Simulation summary

BaFe₂Se₃ [Pnma] by LAK -> energy of formation -1.06 eV per atom
La₃CuO₂S₃ [Pnma] by RPBE -> energy of formation -2.30 eV per atom
Fe3Al2Si3O12 [Ia-3d] by optB88-vdW -> energy of formation -2.46 eV per atom [experiment: formation enthalpy = -5265.5 kJ/mol (almandine, 298 K, assessed for consistency with phase equilibria)]
Tl₂Hg₃S₄ [C2/c] by rev-vdW-DF2 -> energy of formation -0.24 eV per atom
FeGe(OH)₆ [P1] by optB88-vdW -> energy of formation -1.21 eV per atom
HoN [Fm-3m] by DFT (LDA) -> energy of formation -2.09 eV per atom [experiment: formation enthalpy = -356 kJ/mol (rock salt)]
V5Ge3 [I4/mcm] by MS2 -> energy of formation -0.46 eV per atom [experiment: formation enthalpy = -331.8 kJ/mol (tetragonal, 298 K)]
ScAu [Pm3̄m] by PET-MAD (a learned potential that was trained on r2SCAN), at its own relaxed structure and not DFT's -> energy of formation -0.85 eV per atom [experiment: formation enthalpy = -152 kJ/mol]
A15 Nb₃Sn by BLYP -> energy of formation -0.02 eV per atom [experiment: NbSn0.3333 (alloy, Pm-3n): formation enthalpy = -21.59 kJ/mol (298 K, Knudsen effusion mass spectrometry at high temperature)]
CuN3 [I41/a] by vdW-DF2 -> energy of formation 0.58 eV per atom [experiment: formation enthalpy = 280 kJ/mol]
Ca5(PO4)3F [P63/m] by LAK -> energy of formation -3.28 eV per atom [experiment: formation enthalpy = -13744 kJ/mol for Ca10(PO4)6F2 (apatite, 298.15 K)]
Mo₅Ge₃ [P6₃/mcm] by rVV10 -> energy of formation 0.06 eV per atom
ε-Cu₃Sn [Cmcm] by r2SCAN, corrected for spin-orbit coupling -> energy of formation 0.03 eV per atom [experiment: Cu3Sn (ε): formation enthalpy = -31 kJ/mol (298 K)]
CaTaO2N [Pmc21] by DFT (LDA) -> energy of formation -2.76 eV per atom
spinel Fe₂GeO₄ by DFT (LDA) -> energy of formation -1.42 eV per atom
TlAsSe₂ [P2₁/c] by r2SCAN+D3 -> energy of formation -0.28 eV per atom